DFT results

Q: What does r²SCAN+rVV10 give for C8H12Cl2N4Zn (P-1)?
A: The V/N is 10 Å3/atom.

Task: estimate the r²SCAN result for TaWFe4 (F-43m).
Answer: V/N 13 Å3/atom

Q: What does r²SCAN give for CsRb3Cd2Ge2 (Pm)?
A: The V/N is 39 Å3/atom.

Q: What does r²SCAN+U give for Ba3U2PuO9 (C2/m)?
A: The V/N is 17 Å3/atom.

Task: estimate the r²SCAN result for Ca5Pd2Ga (I4/mcm).
Answer: V/N 27 Å3/atom

Task: estimate the r²SCAN+rVV10 result for FrHfCl14 (P1).
Answer: V/N 30 Å3/atom

Task: estimate the r²SCAN result for RaOsO3 (P63/mmc).
Answer: V/N 14 Å3/atom

Q: What does r²SCAN+U+rVV10 give for CuAs2F8 (C2/m)?
A: The V/N is 15 Å3/atom.

Task: estimate the r²SCAN result for Tl2MnAs2S5 (Cmce).
Answer: V/N 25 Å3/atom
When it is measured, the volume is 24.29 Å³/atom (diffraction).

Task: estimate the r²SCAN result for Pd3Ag3Au2 (Immm).
Answer: V/N 16 Å3/atom

Q: What does r²SCAN give for TiRhZn4 (F-43m)?
A: The V/N is 14 Å3/atom.

Task: estimate the r²SCAN result for La2ScPt2 (P4/mbm).
Answer: V/N 25 Å3/atom

Task: estimate the r²SCAN result for Y8Sc (I4/mmm).
Answer: V/N 33 Å3/atom

Q: What does r²SCAN give for rutile ZnF2 (P42/mnm)?
A: The V/N is 12 Å3/atom.
Measurements on it find a volume of 11.56 Å³/atom (diffraction).

Q: What does r²SCAN give for NiCu2Zn3 (P-3m1)?
A: The V/N is 12 Å3/atom.

Q: What does r²SCAN give for Mn5Ru3 (Cmmm)?
A: The V/N is 14 Å3/atom.

Task: estimate the r²SCAN result for RaEuF5 (C2/c).
Answer: V/N 16 Å3/atom

Task: estimate the r²SCAN+U result for BaV(SO4)2 (R-3).
Answer: V/N 13 Å3/atom

Task: estimate the r²SCAN+rVV10 result for Sn2Bi (Fmmm).
Answer: V/N 29 Å3/atom

Task: estimate the r²SCAN+rVV10 result for Rb2CePaSe4 (P2/m).
Answer: V/N 32 Å3/atom

Q: What does r²SCAN+U give for RbCa2PuCl8 (P2/m)?
A: The V/N is 31 Å3/atom.

Task: estimate the r²SCAN+rVV10 result for C19H12INO (P21).
Answer: V/N 11 Å3/atom

Task: estimate the r²SCAN result for Mn3Ir4Al (Pmmm).
Answer: V/N 14 Å3/atom

Task: estimate the r²SCAN result for Ca2Rh3CuSb4 (P-4m2).
Answer: V/N 21 Å3/atom

Q: What does r²SCAN give for CaCoIr2Ga4 (R-3m)?
A: The V/N is 16 Å3/atom.

Q: What does r²SCAN+rVV10 give for C3H6S4 (P21/c)?
A: The V/N is 12 Å3/atom.
Experimentally, it has a volume of 12.72 Å³/atom (294 K, diffraction).

Task: estimate the r²SCAN+rVV10 result for Ac2Ni2Se (R-3m).
Answer: V/N 25 Å3/atom

Task: estimate the r²SCAN result for NiPdVSe4 (Imma).
Answer: V/N 20 Å3/atom

Task: estimate the r²SCAN result for Y5Tl4In (P4/mmm).
Answer: V/N 27 Å3/atom

Q: What does r²SCAN give for NaCeON (R-3m)?
A: The V/N is 14 Å3/atom.

Task: estimate the r²SCAN result for Mn6Co5Ir (Immm).
Answer: V/N 12 Å3/atom

Task: estimate the r²SCAN+U+rVV10 result for NaTlCoCl4 (P21/m).
Answer: V/N 26 Å3/atom